{"formula": "rhombohedral MgLaPdAg", "sg": "R3m, rhombohedral", "xc": "r²SCAN+D3(BJ)", "density of states within about 0.2 eV of the Fermi level [states/eV per atom]": 0.532, "mean Fermi velocity [10⁵ m/s]": 5.427}
{"formula": "rhombohedral CsN₃ (cesium azide)", "sg": "R3̄m, rhombohedral", "xc": "DFT (PBEsol)", "theoretical smallest direct gap [eV]": 4.258}
{"formula": "RbK2NaCl4", "sg": "P2/m", "xc": "DFT (PBEsol)", "formation energy [eV per atom]": -1.93}
{"formula": "trigonal InSiCN", "sg": "P3m1, trigonal", "xc": "DFT (PBEsol)", "hole mass (harmonic mean over directions) [m_e]": 0.530, "shear modulus (Hill average) [GPa]": 98.74, "Young's modulus (Hill average) [GPa]": 248.8, "elastic constant C11 [GPa]": 311.1, "elastic constant C12 [GPa]": 96.87}
{"formula": "Nb4Mo3Pt", "sg": "Pmmm", "case": "+4.5% biaxial strain in the (001) plane, other dimensions held", "xc": "MACE-MPA-0 (machine-learned potential)", "energy relative to the unstrained cell [meV/atom]": 99.19, "mean in-plane stress, positive in tension [GPa]": 18.90}
{"formula": "rhombohedral Ag₂SnBr₆", "sg": "R3̄, rhombohedral", "case": "at 4 GPa", "xc": "SevenNet-0+D3(BJ) (machine-learned potential)", "volume [Å³ per atom]": 24.8}
{"formula": "rhombohedral CNH₆F", "sg": "R3m, rhombohedral", "xc": "DD-r²SCANH", "theoretical band gap [eV]": 11.31}
{"formula": "Fr2PI3Br2", "sg": "Cm", "xc": "HSE06 hybrid DFT", "theoretical band gap [eV]": 2.83}
{"formula": "trigonal BaMgHg₂Al₂", "sg": "P3̄m1, trigonal", "xc": "SevenNet-l3i5 (machine-learned potential)", "volume [Å³ per atom]": 25.8}
{"formula": "Co2Ga2Ge", "sg": "P-3m1", "xc": "r2SCAN meta-GGA", "density of states within about 0.2 eV of the Fermi level [states/eV per atom]": 0.634}
{"formula": "tetragonal CaMgZn₂Al", "sg": "I4̄m2, tetragonal", "case": "+1.5% biaxial strain in the (001) plane", "xc": "DFT (PBEsol)", "lowest optical phonon at the zone centre (negative if imaginary) [cm⁻¹]": 98.72}
{"formula": "Pt6Al2B", "sg": "Fm-3m", "xc": "HSE06 hybrid DFT", "theoretical band gap [eV]": 0.00}
{"formula": "tetragonal CdSiN₂", "sg": "I4̄2d, tetragonal", "xc": "HSE06 hybrid DFT", "theoretical smallest direct gap [eV]": 3.488}
{"formula": "tetragonal Sc₂NbSi₂", "sg": "P4/mbm, tetragonal", "xc": "DFT (PBEsol)", "theoretical band gap [eV]": 0.00}
{"formula": "In2SSe2", "sg": "Imm2", "xc": "r2SCAN meta-GGA", "volume [Å³ per atom]": 29.0}
{"formula": "chalcopyrite cadmium germanium arsenide", "xc": "SevenNet-0 (machine-learned potential)", "volume [Å³ per atom]": 26.4}
{"formula": "LiCdBiF6", "sg": "P3", "xc": "r²SCAN+D3(BJ)+SOC", "theoretical band gap [eV]": 4.31}
{"formula": "orthorhombic Zr₂Fe₂Al", "sg": "Immm, orthorhombic", "xc": "DFT-LDA", "remark": "without LO-TO splitting", "highest zone-center phonon frequency [cm⁻¹]": 365}
{"formula": "LiF (lithium fluoride)", "case": "-0.8% biaxial strain in the (110) plane", "observed": "unstrained LiF (Fm-3m): highest zone-centre phonon = 305.2 cm⁻¹", "xc": "DFT (PBEsol)", "remark": "without LO-TO splitting", "highest zone-center phonon frequency [cm⁻¹]": 338}
{"formula": "monoclinic H₄FeO₂Br₂", "sg": "C2/m, monoclinic", "xc": "AM05+U+SOC", "remark": "doubtful", "mean electron effective mass [electron masses]": 1.82}
{"formula": "trigonal Ba₂SnTe₃", "sg": "P3̄m1, trigonal", "xc": "DFT-LDA", "mean electron effective mass [electron masses]": 0.24}
{"formula": "tetragonal Ba₃InO₅", "sg": "I4/mcm, tetragonal", "xc": "MACE-MPA-0 (machine-learned potential)", "bulk modulus [GPa]": 58}
{"formula": "cubic Ca₆HfS₈", "sg": "Fm3̄m, cubic", "xc": "MVS", "hole mass (harmonic mean over directions) [m_e]": 0.694}
{"formula": "monoclinic Al₂Si₂SO₅", "sg": "Cm, monoclinic", "xc": "DFT (PBEsol)", "bulk modulus [GPa]": 135}
{"formula": "tetragonal CaZr₂Ir₂", "sg": "I4/mmm, tetragonal", "case": "+1.5% biaxial strain in the (001) plane", "xc": "DFT-LDA", "density of states within about 0.2 eV of the Fermi level [states/eV per atom]": 0.769}
{"formula": "orthorhombic SnHf₃O₈", "sg": "Immm, orthorhombic", "xc": "r2SCAN meta-GGA", "lowest optical phonon at the zone centre (negative if imaginary) [cm⁻¹]": 64.84}
{"formula": "trigonal MoTi₂SiC₄", "sg": "P3m1, trigonal", "xc": "r²SCAN+rVV10", "density of states within about 0.2 eV of the Fermi level [states/eV per atom]": 0.316}
{"formula": "GaBP2", "sg": "R3m", "case": "+3% uniaxial strain along [1-100]", "xc": "PBEsol on HSE06 bands with spin–orbit coupling", "electron mobility at 300 K (mean over directions) [cm²/(V s)]": 399.6, "electron mobility at 300 K (along the stress) [cm²/(V s)]": 498.7, "electron mobility at 300 K (across the stress, on average) [cm²/(V s)]": 350.1, "hole mobility at 300 K (mean over directions) [cm²/(V s)]": 719.9, "hole mobility at 300 K (along the stress) [cm²/(V s)]": 485.4}
{"formula": "rhombohedral SrSnTe₂", "sg": "R3̄m, rhombohedral", "xc": "DFT (PBEsol)", "bulk modulus [GPa]": 41}
{"formula": "Hg4Se3Te", "sg": "R3m", "case": "on the lattice of Cd4Se3Te", "xc": "r2SCAN meta-GGA", "mean distance to the nearest neighbour [Å]": 2.676, "mean distance from the Hg site to its 4 nearest neighbours [Å]": 2.704}
{"formula": "monoclinic MgTa₂O₆ (magnesium tantalate)", "sg": "C2/m, monoclinic", "xc": "r2SCAN meta-GGA", "formation energy [eV per atom]": -3.05}
{"formula": "tetragonal PdCu", "sg": "P4/mmm, tetragonal", "case": "on the lattice of AuCu", "xc": "r2SCAN meta-GGA", "density of states within about 0.2 eV of the Fermi level [states/eV per atom]": 0.547, "mean Fermi velocity [10⁵ m/s]": 5.541}